First-principles data

Q: What does DFT (r2SCAN) give for Cr3Al (space group Pm-3n)?
A: The electronic density of states near the Fermi level (within about 0.4 eV) is 0.634 states/eV per atom.

Q: What does DFT-PBEsol give for a neutral Pd vacancy in UPdSb2 (space group P4/nmm) (32-atom cell)?
A: The electronic density of states near the Fermi level (within about 0.4 eV) is 1.803 states/eV per atom, the spin polarization near the Fermi level is 0.71 %, the net spin magnetisation per cell is 0.139 Bohr magnetons and the largest single-site spin moment (m_max) is 1.785 Bohr magnetons.

Q: What does PET-OMat-S (machine-learned potential) give for triclinic Ga7HgP4As4 (space group P1, no. 1) (intermediate pair configuration) (remark: doubtful: the cell, or its vacuum, may be too small for this result)?
A: The pair interaction energy (negative = attractive) is 0.052 eV.

Q: What does rVV10 give for monoclinic ZrTiSn2S8 (space group P2/m, no. 10)?
A: The electronic density of states near the Fermi level (within about 0.4 eV) is 0.212 states/eV per atom.

Task: estimate the SevenNet-0 (machine-learned potential) result for a neutral Si vacancy in YNi3Si2 (space group P63/mmc) (36-atom cell, from the pure elements).
Answer: defect formation energy 2.09 eV

Q: What does hybrid DFT (HSE06) give for hexagonal W2TiMoTe8 (space group P-6m2, no. 187)?
A: The electronic density of states near the Fermi level (within about 0.4 eV) is 0.124 states/eV per atom.

Q: What does hybrid DFT (HSE06) give for a germanium-on-gallium substitution in monoclinic AgCd2GaSe4 (space group Pm, no. 6) (sublattice concentration 1/4) (remark: doubtful: it includes the strain energy of another functional's geometry)?
A: The ΔE_sub is 1.45 eV.

Q: What does BLYP give for a platinum-on-aluminum substitution in MoSi2-type Au2Al (space group I4/mmm, no. 139) (sublattice concentration 1/9) (remark: doubtful: it includes the strain energy of another functional's geometry)?
A: The ΔE_sub is 1.18 eV.

Q: What does HSE06+D3 give for a nanosheet of monoclinic AuPS2 (space group Pm, no. 6) (number of layers: 3) (remark: doubtful)?
A: The ionisation energy is 4.93 eV.

Q: What does DFT (LDA) give for monoclinic Sn3GeSi2 (space group Cm, no. 8)?
A: The electronic density of states near the Fermi level (within about 0.2 eV) is 0.050 states/eV per atom.

Task: estimate the SOGGA result for the rhombohedral Pb4S2SeTe(10-10) surface (space group R-3m, no. 166) (3.7 Å thick film).
Answer: ionisation energy 4.38 eV

Q: What does r2SCAN+SOC give for a neutral scandium vacancy in tetragonal Sc2MoGa5 (space group I4mm, no. 107) (supercell of 32 atoms)?
A: The electronic density of states near the Fermi level (within about 0.4 eV) is 0.370 states/eV per atom.

Q: What does DFT (LDA) give for trigonal Rb2LiCrBr6 (space group P-3m1, no. 164)?
A: The largest single-site spin moment (m_max) is 2.884 Bohr magnetons.

Task: estimate the r2SCAN+SOC result for a neutral tantalum-on-tungsten antisite (site 2 of 2) in orthorhombic TaW3Se8 (space group Imm2, no. 44) (supercell of 24 atoms).
Answer: electronic density of states near the Fermi level (within about 0.4 eV) 0.292 states/eV per atom

Q: What does MACE-MPA-0 (machine-learned potential) give for a calcium-on-platinum substitution (site 3 of 3) in tetragonal Pt3Al (space group P4/mbm, no. 127) (sublattice concentration 1/24) (remark: doubtful: a label or description may not fit the structure that was computed)?
A: The ΔE_sub is -0.18 eV.

Task: estimate the r2SCAN+rVV10 result for the monoclinic Ti3Al7(110) surface (space group C2/m, no. 12) (11.2 Å thick film) (remark: doubtful: it includes the strain energy of another functional's geometry).
Answer: specific surface energy 2.01 J m⁻²

Q: What does vdW-DF2 give for the orthorhombic Mg2Pd5Al(100) surface (space group Pbam, no. 55) (8.1 Å thick film)?
A: The E_vac − E_F is 4.46 eV.

Q: What does DFT (r2SCAN) give for Cd4P7Te (space group P1) (far pair)?
A: The cell parameter a is 7.643 Å, the b-axis length is 7.683 Å, the unit-cell parameter c is 10.17 Å and the closest separation of the Te atom pair is 3.985 Å.

Task: estimate the SevenNet-l3i5 (machine-learned potential) result for tetragonal Mg4MnPd5 (space group P4/mmm, no. 123) (remark: not the ground state).
Answer: stiffness matrix element C44 40.74 GPa, Poisson's ratio ν_H in the Hill approximation 0.391, speed of sound (longitudinal, polycrystalline) 4.705 km s⁻¹, transverse sound velocity v_t of the polycrystalline aggregate 1.992 km s⁻¹ and θ_D^el 266.2 K

Task: estimate the hybrid DFT (HSE06) result for the tetragonal Zr3Fe(110) surface (space group P4/mmm, no. 123) (6.8 Å thick film) (remark: doubtful).
Answer: largest single-site spin moment (m_max) 2.692 Bohr magnetons

Task: estimate the PET-OMat-S (machine-learned potential) result for Cd2HgZnS4 (space group Pm).
Answer: G_VRH 19.43 GPa, Young's modulus (Voigt–Reuss–Hill average) 52.13 GPa and Poisson's ratio ν_H in the Hill approximation 0.342

Task: estimate the DFT (r2SCAN) result for the (010) surface of Lu2ZrO5 (space group Cmcm) (10.9 Å film).
Answer: conduction band minimum below the vacuum level 3.09 eV

Task: estimate the SOGGA result for the orthorhombic CsHg2InSe4(001) surface (space group I222, no. 23) (13.8 Å thick film).
Answer: calculated E_g (direct) 1.694 eV

Q: What does AM05 give for a neutral cobalt self-interstitial in half-Heusler NbCoGe (supercell of 48 atoms) (remark: doubtful: the moment doesn't fit the electron count, so bands are partly filled on this k-mesh)?
A: The net spin magnetisation per cell is 1.531 Bohr magnetons and the largest single-site spin moment (m_max) is 1.140 Bohr magnetons.

Task: estimate the HSE03 result for the monoclinic NbPtGe(010) surface (space group P2_1/m, no. 11) (5.8 Å thick film).
Answer: calculated energy band gap 0.00 eV
Experiment gives bulk NbPtGe (Pnma) a band gap of 0 eV (metallic, no gap).

Task: estimate the DFT (r2SCAN) result for orthorhombic Li4ZnCdGe2S8 (space group Amm2, no. 38).
Answer: mean atomic volume 20.4 Å³/atom

Q: What does DFT (r2SCAN) give for a tin-on-scandium substitution (site 2 of 4) in rhombohedral Sr3Sc4O9 (space group R3, no. 146) (sublattice concentration 1/8) (remark: doubtful: the moment doesn't fit the electron count, so bands are partly filled on this k-mesh)?
A: The calculated largest eigenvalue gap in the neighborhood of the Fermi level is 2.205 eV and the calculated highest occupied to lowest unoccupied eigenvalue gap is 0.000 eV.

Task: estimate the hybrid DFT (HSE06) result for orthorhombic Ti6CrIr5 (space group Cmmm, no. 65).
Answer: electronic density of states near the Fermi level (within about 0.4 eV) 0.502 states/eV per atom

Q: What does DFT-PBEsol give for monoclinic Ta2Pd4AgHg2 (space group C2/m, no. 12)?
A: The ΔH_f is -0.13 eV per atom.

Q: What does SevenNet-0 (machine-learned potential) give for hexagonal Ta2Ni3Zn (space group P6_3/mmc, no. 194)?
A: The ΔH_f is -0.22 eV per atom.

Task: estimate the r2SCAN+D4 result for a neutral arsenic vacancy (site 4 of 7) in rhombohedral Al6BAs7 (space group R3m, no. 160) (supercell of 56 atoms) (remark: doubtful).
Answer: net spin magnetisation per cell 1 Bohr magnetons

Q: What does optB88-vdW give for HfTa (space group Pm-3m)?
A: The mean atomic volume is 19.8 Å³/atom.